Within r2SCAN0, benitoite-type BaTiSi₃O₉ is found to have a bulk modulus of 128 GPa. When BaTiSi3O9 (P-6c2) is measured, the bulk modulus is 117.9 GPa (benitoite, low-pressure hexagonal, single crystal, single-crystal X-ray diffraction compression).

LiAlSi2O6 (C2/c) was studied in PBE, where its bulk modulus equals 130 GPa. As measured, LiAlSi2O6 (C2/c) has a bulk modulus of 138.3 GPa (low-pressure clinopyroxene C2/c, single crystal, single-crystal X-ray diffraction compression).

Within vdW-DF2, bcc Fe (Im3̄m) is found to have a bulk modulus of 161 GPa. Experiment gives it a bulk modulus of 160 GPa (approximate value).

Within PBEsol, Reuss's bound at 300 K, on the crystal relaxed again in that, rock-salt NaCl (Fm-3m) is found to have a bulk modulus of 22 GPa. In the lab, it shows a bulk modulus of 24.3 GPa.

Ta4AlC3 (P63/mmc) was studied in r2SCAN+D3, where its bulk modulus equals 258 GPa. Experiment gives Ta4AlC3 (P63/mmc) a bulk modulus of 260 GPa.

cubic CsPbCl₃ was studied in r2SCAN+D4, where its bulk modulus equals 25 GPa. Experimentally, CsPbCl3 (Pm-3m) has a bulk modulus of 20.5 GPa (cubic perovskite, 323 K, adiabatic, from single-crystal constants, pulse ultrasonic elastic constants).

Within revTPSS, La₂Zr₂O₇ (Fd3̄m) is found to have a bulk modulus of 164 GPa. In experiments on it, the bulk modulus is 168 GPa (powder, synchrotron XRD in a diamond anvil cell).

Within PBE+D3, rutile MgF2 (P42/mnm) is found to have a bulk modulus of 97 GPa. In experiments on it, the bulk modulus is 99.6 GPa (rutile, isothermal, ultrasonic).

perovskite YTiO₃ (Pnma) was studied in SCAN, where its bulk modulus equals 195 GPa. As measured, YTiO3 (Pnma) has a bulk modulus of 163 GPa (GdFeO3-type perovskite, isothermal, from high-pressure compression).

alpha-BeH2 (Ibam) was studied in HSE06+D3, where its bulk modulus equals 30 GPa.

Cr (Im3̄m) was studied in PET-OMat, Reuss's bound at 300 K, on a structure that the potential relaxed and DFT didn't, where its bulk modulus equals 188 GPa. Experiment gives Cr (Im-3m) a bulk modulus of 160 GPa (298 K).

infinite-layer LaNiO₂ was studied in rVV10, where its bulk modulus equals 147 GPa.

Within rev-vdW-DF2, Bi₁₂GeO₂₀ (I23) is found to have a bulk modulus of 59 GPa. When it is measured, the bulk modulus is 63.3 GPa.

3C-SiC (F-43m) was studied in optB86b-vdW, where its bulk modulus equals 215 GPa. In experiments on it, the bulk modulus is 220 GPa (β).

Within HSE06+D3, L12 CoPt₃ is found to have a bulk modulus of 262 GPa.

CuSe₃Br (Pmna) was studied in r2SCAN, Reuss's bound, as under hydrostatic pressure, where its bulk modulus equals 16 GPa.

Within r2SCAN+rVV10, rutile FeF₂ (P4₂/mnm) is found to have a bulk modulus of 115 GPa. Measurements on it find a bulk modulus of 100 GPa.

Within HSEsol, rock-salt BaO (Fm-3m) is found to have a bulk modulus of 82 GPa. When it is measured, the bulk modulus is 66.2 GPa (6-coordinated).

Within r2SCANh, TiOCl (Pmmn) is found to have a bulk modulus of 30 GPa. Measurements on it find a bulk modulus of 31 GPa (orthorhombic layered oxyhalide, ambient-pressure phase, 300 K, synchrotron x-ray powder diffraction).

Within PBEsol, Reuss's bound at 300 K, on the crystal relaxed again in that, zircon ErVO₄ is found to have a bulk modulus of 141 GPa. As measured, it has a bulk modulus of 134 GPa (single crystal, single-crystal XRD in helium).

Within vdW-DF-cx, L12 Cu₃Au is found to have a bulk modulus of 163 GPa. In experiments on it, the bulk modulus is 152 GPa.

NiSO4·H2O (C2/c) was studied in r2SCAN+D3, Reuss's bound, as under hydrostatic pressure, where its bulk modulus equals 68 GPa. In the lab, it shows a bulk modulus of 63.4 GPa (single crystal, single-crystal XRD in a diamond-anvil cell to 2.3 GPa).

Ca₂N (R3̄m) was studied in PBEsol, where its bulk modulus equals 36 GPa. When it is measured, the bulk modulus is 45 GPa (synchrotron powder XRD in a diamond-anvil cell at room temperature).

face-centered cubic Ir was studied in r2SCAN+D4, where its bulk modulus equals 389 GPa. In experiments on it, the bulk modulus is 357 GPa.

chalcopyrite CuInSe₂ was studied in r2SCAN+D3, where its bulk modulus equals 64 GPa. Experimentally, it has a bulk modulus of 48 GPa (chalcopyrite).

corundum-type Ti₂O₃ (R3̄c) was studied in r2SCAN, where its bulk modulus equals 231 GPa. In the lab, it shows a bulk modulus of 208 GPa.

Within PBEsol, Reuss's bound at 300 K, on the crystal relaxed again in that, body-centered cubic Nb is found to have a bulk modulus of 177 GPa. In experiments on Nb (Im-3m), the bulk modulus is 170.2 GPa (bcc).

Within r2SCAN, Hf₂SnC MAX phase is found to have a bulk modulus of 147 GPa. As measured, it has a bulk modulus of 169 GPa (211 MAX phase, hexagonal, powder, 300 K, high-pressure energy-dispersive XRD in DAC).

Within revTPSS, paraelectric CsH₂PO₄ is found to have a bulk modulus of 19 GPa.

barringerite (Fe₂P) was studied in PBEsol, where its bulk modulus equals 237 GPa. Experimentally, it has a bulk modulus of 165 GPa (powder).

Within OFR2, BeTe (F4̄3m) is found to have a bulk modulus of 59 GPa. In experiments on it, the bulk modulus is 66.8 GPa.

Within revPBE+D3, rocksalt AgCl is found to have a bulk modulus of 48 GPa. Experiment gives it a bulk modulus of 44.1 GPa (298 K, adiabatic).